DFT results

With HSE, we obtain for NaNCO (R3m) a volume of 14.5 Å³ per atom. Experimentally, NaNCO (R3m) has a volume of 13.93 Å³/atom (diffraction).

With LDA, we obtain for ordered Sn0.75Ge0.25Te (Pm-3m, No. 221) (remark: doubtful: the cell and its end members may not have kept one structure) an energy of mixing from SnTe and GeTe in the Fm-3m structure of 19.81 meV/atom.